DFT results

Formula  Symmetry  Theory  Calculated energy band gap [eV]  experimental value
MgSnN2  #115  HSE06  2.0  MgSnN2 (alloy, Fm-3m): band gap 2.3 eV